Computed values

At the DFT-PBE level, a (100)-oriented Co2NiSi6 surface (space group Immm) (3.8 Å film) shows a ⟨dNN⟩ of 2.298 angstrom, a distance between the top and bottom atomic planes of the slab of 2.142 angstrom and a minimum nearest-neighbour distance of 2.288 angstrom.
According to PBE+D3(BJ), a free-standing 2D crystal of HfVSe4 (space group P2/m) (2 layers) has a density of electronic states g(E) within roughly 0.2 eV on either side of the Fermi level of 0.437 states/eV per atom, an electron spin polarization in an energy window around EF of 75.56 % and a max. atomic spin moment ms of 1.192 μB.
At the HSEsol level, a neutral Ge monovacancy (V_Ge) (site 1 of 2) in SnGe2SiO8 (space group Cmm2) (24-atom cell) shows a calculated widest band gap in the vicinity of the Fermi level of 1.959 eV, a calculated HOMO-LUMO energy gap ΔEHL of 0.171 eV, a total spin moment ms of the cell of 4 μB and a max. atomic spin moment ms of 0.724 μB.
According to DFT (LDA), a (010) surface slab of AuSe (about 8 Å thick) has a work function of 5.24 eV.
At the DFT-r2SCAN level, a (111)-oriented face-centered cubic Zr surface (10.3 Å film) shows a density of electronic states g(E) within roughly 0.2 eV on either side of the Fermi level of 1.639 states/eV per atom.
At the PBEsol+D3 level, the (11-20) surface of Cd3Hg2S4Se (space group R3m) (4.2 Å film) (remark: doubtful: it includes the strain energy of another functional's geometry) shows a surface formation energy of 0.49 J/m².
At the DFT-PBE level, Cs2TeSeO8 (space group I-4m2) (remark: doubtful: it includes the strain energy of another functional's geometry) shows an energy of mixing ΔE_mix (reference states: CsSeO4 and CsTeO4, both in space group I41/amd) of 0.862 meV/atom.
According to DFT-PBEsol, a (11-20)-oriented InGaZnO4 surface (space group R3m) (6.6 Å film) has a calculated bandgap of 1.59 eV. Experimentally, bulk InGaZnO4 (R-3m) has a band gap of 3.27 eV (powder, optical gap).
According to DFT-PBEsol, a neutral Nb monovacancy (V_Nb) in a sheet of NbO2 (under +1% of biaxial strain in its plane, 36-atom cell, Nb-rich) (remark: doubtful: it includes the strain energy of another functional's geometry) has an energy of formation of 2.15 eV.
At the DFT-PBEsol level, a (10-10)-oriented Ti3CN2 surface (space group P-3m1) (10.4 Å film) shows a density of electronic states g(E) within roughly 0.2 eV on either side of the Fermi level of 0.383 states/eV per atom.
According to DFT-PBE, a (010)-oriented Pt2GeSi surface (space group P21/m) (5.5 Å film) (remark: doubtful) has a DOS at the Fermi level of 0.447 states/eV per atom.
At the DFT (LDA) level, GeSb2Te4 (space group R3m) (remark: doubtful: it includes the strain energy of another functional's geometry) shows a formation energy from the elements of -0.09 eV atom⁻¹. Measurements on GeSb2Te4 (layered tetradymite-like, R-3m) find a formation enthalpy of -79.14 kJ/mol (298 K, silver-saturated, extrapolated from 455-505 K, EMF of galvanic cells).
According to PBE+D3(BJ), a free-standing 2D crystal of WMoS3Se (space group Cm) (3 layers) has a cleavage energy Ecl of 0.59 J/m².
At the DFT (LDA) level, ZrSn2S3Se3 (space group Cm) shows a calculated bandgap of 0.22 eV.
According to DFT (LDA), a (101)-oriented TlInSe2 surface (space group I4/mcm) (7.6 Å film) has a surface formation energy of 0.58 J/m².
At the DFT-HSE06 level, the (11-20) surface of CdHgS2 (space group P3m1) (4.2 Å film) shows a calculated lowest direct band-gap energy E_dir of 2.849 eV.
According to DFT-PBE, a (111) surface slab of TiPt3 (about 9 Å thick, with Pd for the outermost Pt) has a work function of 4.90 eV.
At the PBE+D3(BJ) level, a free-standing 2D crystal of Sb4Se3Te3 (space group Pm) (1 layer) (remark: doubtful) shows an EA of 4.64 eV.
According to SevenNet-l3i5 (machine-learned potential), a sheet of Mo2Se2TeS has a formation energy from the elements of -0.57 eV atom⁻¹.
According to DFT (LDA), a free-standing 2D crystal of NbWS2Se2 (space group Cm) (1 layer) (remark: doubtful: it includes the strain energy of another functional's geometry) has a formation energy from the elements of -0.87 eV atom⁻¹.
At the PBEsol+D3 level, a sheet of Ga2SbAs (space group P4mm) (2 layers) (remark: doubtful) shows a work function of 4.80 eV.
According to DFT-PBE, a (110)-oriented FeSbO4 surface (space group I41md) (4.7 Å film) has a work function of 6.58 eV.
At the HSE06@PBE level, a (010)-oriented CsInSe3 surface (space group P21/c) (11.8 Å film) shows an ionisation energy of 5.30 eV.
At the rev-vdW-DF2 level, TiB (space group Pnma) (remark: doubtful: it includes the strain energy of another functional's geometry) shows a formation energy from the elements of -0.84 eV atom⁻¹. Measurements on it find a formation enthalpy of -160 kJ/mol (298 K).
According to HSEsol, a free-standing 2D crystal of As2Se3 has a calculated widest band gap in the vicinity of the Fermi level of 2.123 eV and a calculated HOMO-LUMO energy gap ΔEHL of 2.123 eV.
At the optB86b-vdW level, a (11-20)-oriented InGaNAs surface (space group P3m1) (3.7 Å film) (remark: doubtful: it includes the strain energy of another functional's geometry) shows a surface formation energy of 0.62 J/m².
According to DFT-PBEsol, the (100) surface of RuNiAl3 (space group I4mm) (10.7 Å film) has a work function of 4.16 eV.
According to DFT-PBEsol, Ti2SiGe (space group C2/m) has a density of electronic states g(E) within roughly 0.2 eV on either side of the Fermi level of 0.522 states/eV per atom.
At the DFT-HSE06 level, a (001) surface slab of PbTe (about 10 Å thick, with Sn for the outermost Pb) (remark: doubtful: the step to a band edge, which was taken from another method's bands, may not hold here) shows a calculated lowest direct band-gap energy E_dir of 0.721 eV.
According to vdW-DF-cx, Ta2S5 (space group C2/m) has a formation energy from the elements of -1.14 eV atom⁻¹.
According to r²SCAN+D3(BJ), a sheet of HfSnS2Se2 (space group P2/m) (2 layers) has a ⟨dNN⟩ of 2.597 angstrom, a distance between the outermost atomic planes of 9.321 angstrom and an average layer spacing d_avg of 6.128 angstrom.
At the SevenNet-l3i5 (machine-learned potential) level, RuIr3O8 (space group Cmmm) shows a Hill-averaged shear modulus GH of 76.86 GPa and an E_Hill of 209.6 GPa.